DFT (PBEsol) gives CsCl-type YAu an elastic Debye temperature of 208.1 K.
DFT (PBE) predicts that Ti$_{4}$ZnSiC$_{2}$ (#187) has an energy of formation of -0.71 eV/atom.
DFT-LDA predicts that BaPbHfZrO$_{6}$ (#47) (remark: doubtful: it includes the strain energy of another functional's geometry) has an energy of formation of -3.26 eV/atom.
DFT (PBEsol) gives CaTaFe4 (F-43m) (+3% biaxial strain in the (001) plane) a net moment of 1.00 μB/atom.
DFT-LDA gives fluorite-type PtSn$_{2}$ a volume of 22.3 Å³/atom. As measured, it has a volume of 22.25 Å³/atom (diffraction).
r2SCAN meta-GGA gives Pb2SSe (Pmm2) a calculated smallest direct gap of 0.412 eV. Measurements on PbS0.5Se0.5 (alloy, Fm-3m) find a band gap of 0.33 eV (300 K).
PW91 predicts that RuCoAl$_{2}$ (#139) (+2% uniaxial deformation along [100]) has an energy relative to the unstrained cell of 4.415 meV/atom and a uniaxial stress, positive in tension of 5.551 GPa.
PBE+D3(BJ) gives γ-In2S3 (P-3m1) a calculated band gap of 0.52 eV. Experiment gives In2S3 (γ, P-3m1) an optical gap of 1.88 eV (300 K, As-doped, absorption).
PET-MAD-S 1.6 (machine-learned potential) gives a sheet of TaSnS4 (+3% biaxial strain in its plane) an energy relative to the unstrained cell of 16.74 meV/atom and a mean in-plane stress, positive in tension of 2.329 N/m.
DFT (PBE) predicts that Sr$_{2}$ZrPbO$_{6}$ (#123) has a calculated band gap of 2.20 eV.
HSEsol gives w-BN (P63mc) (+3% biaxial strain in the (0001) plane, other dimensions held) a calculated smallest direct gap of 9.291 eV. When BN (hexagonal (layered), P63/mmc) is measured, the smallest direct gap is 6.42 eV (film, 300 K, photocurrent excitation spectroscopy).
PBE+rVV10L+U predicts that AgCuCr2O4 (C2/m) has a largest spin moment on one atom of 2.918 μB.
PET-OMAD-S+D3(BJ) (machine-learned potential) gives CaCdF4 (P4/mmm) (+0.8% biaxial strain in the (100) plane) a lowest optical phonon at the zone centre (negative if imaginary) of 112.9 cm⁻¹.
DFT-LDA predicts that VBr2 (P-3m1) (remark: not the ground state) has a bulk modulus of 30 GPa. In experiments on it, the bulk modulus is 23.9 GPa.
DFT (PBEsol) gives InScMn$_{2}$O$_{6}$ (#164) (magnetic ordering: ferromagnetic) an energy of formation of -2.11 eV/atom.
DFT (PBE) gives RbYS$_{2}$ (#166) a density of 3.584 g/cm³, a mean distance to the nearest neighbour of 2.916 Å, a lattice constant a of 4.077 Å, a lattice constant c of 23.03 Å and a mean distance from the Rb site to its 6 nearest neighbours of 3.338 Å. As measured, it has a = 4.044 Å (X-ray diffraction).